revPBE gives tetragonal ZrAgZnC2 in I-4m2, #119 (under biaxial strain of -1.6% in the (001) plane) an average volume per atom of 19 Å^3/atom.
PET-OMat-S+D3(BJ) (machine-learned potential) gives BiSbSeTe2 in Cm (+1.5% biaxial strain in the (001) plane) an average volume per atom of 31 Å^3/atom.
r2SCAN+D3(BJ) predicts that monoclinic Sn2GeSiO8 in P2/m, #10 has an incompressibility of 248 GPa.
PBE+U predicts that orthorhombic Gd2Ir3Al9 in Cmcm, #63 has a magnetic moment per atom of 0.0 μB per atom.
PET-MAD-S 1.6 (machine-learned potential) gives ScAuC in P63mc a ΔH_f of 0.0 eV atom⁻¹.
PBEsol predicts that trigonal ordered Mg0.5Zn0.5O in P3m1, #156 (under biaxial strain of -4.5% in the (0001) plane) has a calculated band gap of 1.7 eV. As measured, Mg0.5Zn0.5O (alloy, P63mc) has a band gap of 4.5 eV (film).
HSE06@PBE gives CdS in P63mc (at 0.5 GPa) a calculated minimum direct energy gap of 1.965 eV. In experiments on CdS (zincblende, F-43m) at ambient pressure, the band gap is 2.4 eV (300 K, direct).
PBE+D3 gives triclinic GeSiS2Se2 in P1, #1 (P1 atomic arrangement with 67% mixed pairs) a calculated band gap of 1.9 eV.